DFT results

r2SCAN predicts that tetragonal Al2BAs3 (I-4m2) (ε_biax = -1.5% in the (110) plane, all other strains zero) has a computed smallest direct gap of 1.095 eV.
LDA gives rhombohedral RbYTe2 (R-3m) a formation energy of -1.42 eV/atom.
PET-OMAD-S (machine-learned potential) predicts that NaTl-type LiCd (Fd-3m) has a bulk modulus of 42 GPa.
PBEsol gives A-type lanthanum oxide (at a pressure of 6 GPa) (remark: without LO-TO splitting) a highest zone-center phonon frequency of 456 cm-1. Experimentally, La2O3 (P-3m1) at ambient pressure has a highest zone-centre phonon of 408 cm⁻¹ (single crystal, Raman spectroscopy).
r2SCAN predicts that galena (lead sulfide) (Fm-3m) has a volume of 26.7 Å³/atom. Experimentally, PbS (Fm-3m) has a volume of 26.15 Å³/atom (diffraction).
PBEsol+U predicts that Nowotny–Juza lithium zinc arsenide (at a pressure of 12 GPa) has a computed band gap of 0.75 eV. Experiment gives LiZnAs (F-43m) at ambient pressure a band gap of 1.5 eV (direct).
PBE predicts that trigonal CaZn2Sb2 (P-3m1) (at a pressure of 0.5 GPa) has a density of states within about 0.2 eV of the Fermi level of 0.037 states/eV per atom.
PBE gives antifluorite Li2Te (Fm-3m) a hole mass (harmonic mean over directions) of 0.472 m_e.
r2SCAN gives trigonal Ti2RuAl (P3m1) a density of states within about 0.2 eV of the Fermi level of 0.781 states/eV per atom, a mean Fermi velocity of 2.872 10⁵ m/s, a Drude plasma energy (mean over directions) of 3.743 eV, a Drude plasma energy (in the basal plane) of 4.255 eV, a Drude plasma energy (along c) of 2.410 eV and a resistivity times mean free path, ρλ (mean over directions) of 11.80 10⁻¹⁶ Ω m².
rSCAN predicts that ε-titanium hydride (I4/mmm) has a density of states within about 0.2 eV of the Fermi level of 0.343 states/eV per atom.
GW (G0W0 from PBE) gives zinc blende aluminum phosphide (F-43m) a computed band gap of 2.33 eV. In experiments on AlP (F-43m), the band gap is 2.45 eV (zincblende, 298 K, indirect).
LDA predicts that Al4PAs3 (R3m) has a mean electron effective mass of 0.36 m_e.